Calculated properties

HfZrN2 in Pmma | PET-MAD-S 1.6 (machine-learned potential) | average volume per atom: 12 Å³/atom
SiGe in Imm2 | GFN1-xTB (tight binding) | average volume per atom: 23 Å³/atom
niobium oxide (NbO4) in P4/mcc | MACE-MPA-0 (machine-learned potential) | average volume per atom: 11 Å³/atom
L12 Ni3Fe in Pm-3m, at 2.5 GPa | MACE-MPA-0 (machine-learned potential) | average volume per atom: 11 Å³/atom [experimental value: Ni3Fe (Pm-3m) at ambient pressure: volume 11.14 Å³/atom (diffraction)]
intermetallic MnFeNi2 in I-4m2 | PET-OMat-S (machine-learned potential) (remark: not the ground state) | average volume per atom: 11 Å³/atom
PtCo2Al6 in P4/mmm, at 4 GPa | EAM (force field) | average volume per atom: 16 Å³/atom
gallium aluminum nitride (GaAl2N3) in P3m1 | r2SCAN | average volume per atom: 11 Å³/atom
dhcp copper | EAM (force field) | average volume per atom: 12 Å³/atom [experimental value: Cu (Fm-3m): volume 11.50 Å³/atom (diffraction)]
rock-salt ZrN in Fm-3m, at 10 GPa | PBE | average volume per atom: 12 Å³/atom [experimental value: ZrN (Fm-3m) at ambient pressure: volume 11.99 Å³/atom (diffraction)]
SnSi9 in I-4m2, -1% uniaxial strain along [001] | PET-MAD-S 1.6 (machine-learned potential) | average volume per atom: 21 Å³/atom
Ge2ZrSiO6 in Amm2 | MACE-MPA-0 (machine-learned potential) | average volume per atom: 13 Å³/atom
HfTi7Si7Ge in Pm, at p = 1.5 GPa | PBE | average volume per atom: 15 Å³/atom
SnGeC14 in Imm2 | GFN1-xTB (tight binding) | average volume per atom: 7 Å³/atom
hafnium indium carbide MAX phase | LAK | average volume per atom: 18 Å³/atom
PtSi (platinum silicide) in P213 | PBE | average volume per atom: 15 Å³/atom [experimental value: PtSi (Pnma): volume 14.79 Å³/atom (diffraction)]
rutile magnesium fluoride in P42/mnm, at p = 10 GPa | PBEsol | average volume per atom: 10 Å³/atom [experimental value: MgF2 (P42/mnm) at ambient pressure: volume 10.88 Å³/atom (diffraction)]